compound & symmetry & case & experiment & method & remark & result \\
\hline
Sc$_3$CoNi$_2$ & P4/mmm, #123 & - & - & DFT-r2SCAN & doubtful & bulk modulus 110 GPa \\
V$_4$SnC$_2$Se & P-6m2, #187 & - & - & PBEsol+DMFT & - & largest lasting moment of a d shell in the paramagnet 0.243 μB; largest instantaneous moment of a d shell 1.840 μB; mass enhancement of the quasiparticles 1.330 \\
8H-silicon carbide & - & pressurized to 4 GPa & SiC (8-layer polytype, P63mc) at ambient pressure: volume = 10.34 Å³/atom (diffraction) & PET-MAD-S 1.6 (machine-learned potential) & - & volume 10.2 Å³/atom \\
PdPt$_3$ & I4/mmm, #139 & - & - & DFT-r2SCAN & - & lowest optical phonon at the zone centre (negative if imaginary) 104.1 cm⁻¹; resistivity from phonons at 300 K (in the basal plane) 12.99 μΩ cm; resistivity from phonons at 300 K (along c) 17.86 μΩ cm; electron-phonon coupling constant λ 0.564; electrons' mean free path at 300 K 4.760 nm \\
ScPt$_2$Si$_2$ & I4/mmm, #139 & - & - & DFT-r2SCAN & - & energy of formation -0.96 eV/atom \\
WPd2 & Immm & +2% biaxial strain in the (001) plane & - & r2SCAN+D3(BJ) & - & computed band gap 0.00 eV \\
CsAuZrF$_6$ & C2, #5 & - & - & DFT-PBEsol & - & mean electron mass 0.98 m_e \\
Ga$_3$AlPAs$_3$ & Pmm2, #25 & - & - & GW (G0W0@HSE06) & - & computed band gap 2.14 eV \\
Hf$_2$CrRh & P4/mmm, #123 & - & - & DFT-r2SCAN & - & density 12.55 g/cm³; mean distance to the nearest neighbour 2.797 Å; lattice constant a 3.225 Å; lattice constant c 6.509 Å; mean distance from the Cr site to its 8 nearest neighbours 2.793 Å \\
TaRhAu$_2$ & P4/mmm, #123 & - & - & PET-OMAD-S (machine-learned potential) & doubtful: it relaxed to a cell whose proportions differ from the given one's by over 8%; without LO-TO splitting & top optical phonon 168 cm-1 \\
Fe₄HfRu & F4̄3m, no. 216 & - & - & DFT-PBEsol & - & lowest optical phonon at the zone centre (negative if imaginary) 131.8 cm⁻¹ \\
BaTiV$_2$O$_8$ & C2/m, #12 & - & - & DFT-PBEsol & without LO-TO splitting & top optical phonon 952 cm-1 \\